Crystal	Symmetry	Case	Method	Remark	Computed electronic band gap [eV]	lab value
KRbO8I2	R-3m	-	LAK	-	3.10	-
delafossite copper indium oxide	-	biaxial ε<sub>∥</sub> = +1%, (0001) plane	AM05+U	-	0.48	-
trigonal Ge<sub>5</sub>Si<sub>3</sub>	P3m1	-	LDA	-	0.29	-
AuAlCl4	C2/m	at 2 GPa	LDA	-	1.37	-
Mn2OS	R-3m	-	PBE	-	0.56	-
CdZn2SSe2	P3m1	at 1 GPa	GW (G0W0@PBE)	-	2.01	-
HfZrSnSe<sub>6</sub>	-	nanosheet, under an in-plane biaxial strain of +4.5%	rSCAN	-	0.91	-
monoclinic NbO<sub>2</sub> (niobium dioxide)	C2/m	biaxial ε<sub>∥</sub> = +1.2%, (100) plane	r2SCAN	doubtful: the gap is so narrow that the bands may be crossed or inverted	0.02	unstrained NbO2 (I41/a): band gap 0.88 eV
tetragonal TaNbO<sub>5</sub>	I4mm	-	PBE	-	1.38	-
rutile-type iron(II) fluoride	-	+1% strain applied along the [100] axis	r2SCAN0	-	4.65	-
orthorhombic Ca<sub>3</sub>Ga<sub>8</sub>	Immm	-	LDA	-	0.00	-
Cs5RbCl6	P-3m1	-	HSE06@PBE	-	6.30	-
Hf2Si3C4Ge	R3m	+3% biaxial strain in the (0001) plane, other dimensions held	rev-vdW-DF2	-	0.00	-
PbAl2HfO6	P4/mmm	on the lattice of BaAl2HfO6	PW91	-	2.21	-
K2NiF4-type strontium orthostannate	I4/mmm	-	r2SCAN	-	3.53	Sr2SnO4 (Cmce): optical gap 4.6 eV (roughly, at an unstated temperature, by optical absorption)
rhombohedral TlPb	R-3m	-	PBEsol	-	0.00	-